Calculated properties

formula & symmetry & functional & volume [Å³/atom] & measured \\
\hline
Ga$_2$Cs$_4$Se$_5$ & P-1 & r2SCAN+rVV10 & 35.4 & volume = 36.44 Å³/atom (diffraction) \\
In$_5$Y$_4$Ba & P4/mmm & r²SCAN & 28.6 & - \\
MgCu2-type Al$_2$Sr & - & r²SCAN & 23.5 & - \\
MnC6O6N2H6S2F6 & P-1 & r2SCAN+U+rVV10 & 11.7 & volume = 12.84 Å³/atom (110 K, diffraction) \\
Sn$_3$Zr$_{10}$Sb$_3$ & P-62m & r²SCAN & 22.6 & - \\
TaCo$_2$Te$_2$ & Pnma & r2SCAN+rVV10 & 19.8 & - \\
Mn2Co3Zn3 & Pmmm & r²SCAN & 12.4 & - \\
Rh$_2$Mg$_4$Y & P4$_2$/mnm & r²SCAN & 19.6 & - \\
MnBiLiF$_6$ & P-31c & r2SCAN+U & 13.4 & - \\
K$_5$OI$_2$Br & Immm & r2SCAN+rVV10 & 34.8 & - \\
Zn$_2$Mn$_4$CN & P-3m1 & r²SCAN & 11.6 & - \\
NbNaAs$_2$O$_7$ & P1 & r²SCAN & 13.8 & - \\
Pd$_4$As$_3$Se$_5$ & R3 & r²SCAN & 19.6 & - \\
Ba2ZnAl5 & Cmcm & r²SCAN & 25.1 & - \\
SnNi$_4$Mn$_3$ & R-3m & r²SCAN & 13.1 & - \\
ZnNi$_6$Fe$_5$ & Immm & r²SCAN & 11.3 & - \\